Calculations on AsSeCl (P21/m) with AFQMC yield a cohesive energy of 2.708 eV/atom.
Calculations on CsTaOBrCl$_3$ (P1) with rVV10 yield a lattice constant a of 3.973 Å, a lattice constant b of 6.559 Å, a lattice constant c of 8.088 Å, a density of 4.521 g/cm³ and a mean distance to the nearest neighbour of 2.414 Å.
With DFT (PBEsol), we obtain for Li$_7$TaO$_6$ (R3) a calculated smallest direct gap of 4.715 eV.
Calculations on Sr$_2$CaSnTeSe$_3$ (Pm) with DFT (PBEsol) yield a mean electronic relative permittivity of 7.645 and a long-wavelength refractive index (mean over directions) of 2.765.
Calculations on MnP-type PdSi (ε$_{biax}$ = -2.4% in the (100) plane) with DFT (PBEsol) (remark: without LO-TO splitting) yield a highest zone-center phonon of 392 cm-1.
With WC, we obtain for LiCa$_2$NTe (P4/mmm) a volume of 20 Å³/atom.
With DFT (PBEsol), we obtain for Pt$_2$SSe (P$\bar{4}$m2) (uniaxially strained by -2% along [110]) an energy relative to the unstrained cell of 0.872 meV/atom and a uniaxial stress, positive in tension of -0.631 GPa.
With HSE06 hybrid DFT, we obtain for Zr$_6$GaSi (Pm$\bar{3}$) (cell parameters taken from Nb$_6$GaSi) a calculated band gap of 0.0 eV.
Calculations on Ca$_2$MgPd$_2$ (Immm) (+2.4% biaxial strain parallel to (001), zero out-of-plane strain) with r2SCAN meta-GGA yield a density of states within about 0.2 eV of the Fermi level of 0.407 states/eV per atom, an energy relative to the unstrained cell of 11.63 meV/atom and a mean in-plane stress, positive in tension of 3.223 GPa.
Calculations on SrPdZnAl2 (#107) with PET-OMat-S (machine-learned potential) yield a lowest optical phonon at the zone centre (negative if imaginary) of 99.12 cm⁻¹.
With HSE06 hybrid DFT, we obtain for Ca2AuO2Br (R-3m) (-4.5% biaxial strain in the (0001) plane) a volume of 19 Å³/atom.
Calculations on Hf3SnO8 (P-43m) with DFT (PBEsol) yield a static dielectric constant of 34. In experiments on Hf3SnO8 (alloy, Pbcn), the static permittivity is 13 (dielectric measurement).
Calculations on Rh$_3$Cu$_6$InSn$_2$ (C2/m) (+4.5% shear deformation between [010] and [100]) with GAM yield a density of states within about 0.4 eV of the Fermi level of 0.411 states/eV per atom, an energy relative to the unstrained cell of 7.145 meV/atom and a shear stress of 3.327 GPa.
With TASK, we obtain for WRe$_2$O$_8$ (P$\bar{3}$m1) a density of states within about 0.4 eV of the Fermi level of 0.340 states/eV per atom.
With G0W0+BSE, we obtain for MgCd$_2$WN$_4$ (I$\bar{4}$2m) (cell parameters taken from MgZn$_2$WN$_4$) a binding energy of the lowest direct exciton of 0.353 eV and a refractive index at 589 nm with excitons of 2.686.
With MACE-MPA-0 (machine-learned potential), we obtain for RuAgZnSn (F$\bar{4}$3m) a formation energy of 0.1 eV/atom.